Calculated properties

According to PBEsol, triclinic Be2ScWS3O3 in P1 (remark: doubtful: a missing or small moment may come from starting with too little spin, or none) has a theoretical bandgap of 0.00 eV.
At the WC level, tetragonal Ta4CoSi in I422 (+1.6% uniaxial strain along [110]) shows a theoretical bandgap of 0.00 eV.
According to HISS, triclinic SbSe2S3F in P1 has a theoretical bandgap of 1.50 eV.
According to HSE06, rhombohedral Ba2CaZn3O3S3 in R3 (-3% biaxial strain in the (0001) plane) has a theoretical bandgap of 3.91 eV.
According to TPSSh, trigonal HgZn7S6Te2 in P3m1 (+3% biaxial strain in the (0001) plane) has a theoretical bandgap of 0.95 eV.
At the WC level, delafossite LaCuO2 in R-3m shows a theoretical bandgap of 2.45 eV.
At the PBEsol level, rhombohedral Ca4N2ClI in R-3m (-1.2% biaxial strain in the (11-20) plane) shows a theoretical bandgap of 2.03 eV.
At the HSE06 level, tetragonal Ca2InGaN2 in P4mm (at 3 GPa) shows a theoretical bandgap of 0.00 eV.
At the HSE06 level, Ca2PdO4 in Cmmm shows a theoretical bandgap of 2.87 eV.
According to r²SCAN, H in I4/mmm (at 2 GPa) has a theoretical bandgap of 8.71 eV. Experiment gives H2 (solid, P63/mmc) at ambient pressure a band gap of 15.0 eV (solid molecular hydrogen).
At the AM05 level, rhombohedral KVCl6 in R-3 (remark: doubtful: it relaxed to a cell whose proportions differ from the given one's by over 8%) shows a theoretical bandgap of 1.06 eV.
At the v2-sregTM level, HfO2 in P42/nmc (-3% biaxial strain in the (110) plane) shows a theoretical bandgap of 4.59 eV. In experiments on unstrained HfO2 (monoclinic, P21/c), the band gap is 6.0 eV (approximate).
At the LDA level, tetragonal Mn3Ge in I4/mmm (+1% biaxial strain in the (100) plane, other dimensions held) (remark: not the ground state) shows a theoretical bandgap of 0.00 eV. Experimentally, unstrained Mn3Ge (phase not stated) has a band gap of 0 eV (a metal, no gap).
According to HSE06, Ga3BP4 in R3m (+2% uniaxial strain along [0001]) has a theoretical bandgap of 1.64 eV.
At the vdW-DF-cx level, orthorhombic Sr2OIBr in Ima2 (+1.5% biaxial strain in the (100) plane) shows a theoretical bandgap of 3.46 eV.
According to r²SCAN+rVV10, monoclinic Fe2Pt3Ni in C2/m has a theoretical bandgap of 0.00 eV.
At the mTASK level, Janus SnSSe in P3m1 shows a theoretical bandgap of 1.84 eV. Measurements on SnSSe (alloy, P-3m1) find a band gap of 1.59 eV (nanostructure, diffuse reflectance).
According to HSE06, CaPdGa2Pb in I4mm has a theoretical bandgap of 0.00 eV.
At the HSE06 level, ScAg3As2O8 in C2/m (at 8 GPa) (remark: doubtful: two programs disagree under PBEsol) shows a theoretical bandgap of 2.70 eV.
According to PBEsol, tetragonal CaCo2SiGe in I4mm has a theoretical bandgap of 0.00 eV.
At the HSE06 level, trigonal CdZn3Se3Te in P3m1 shows a theoretical bandgap of 1.39 eV.
According to HSE06, CuGaCl4 in I-4 has a theoretical bandgap of 3.90 eV.
According to PBEsol+D3, zinc-blende CdS (+4.5% shear strain between [110] and [001]) has a theoretical bandgap of 0.80 eV. As measured, unstrained CdS (sphalerite, F-43m) has a band gap of 2.4 eV.
According to HSE06, monoclinic Li2Ba2ZrS5 in C2/m (+1% biaxial strain in the (001) plane, other dimensions held) has a theoretical bandgap of 1.94 eV.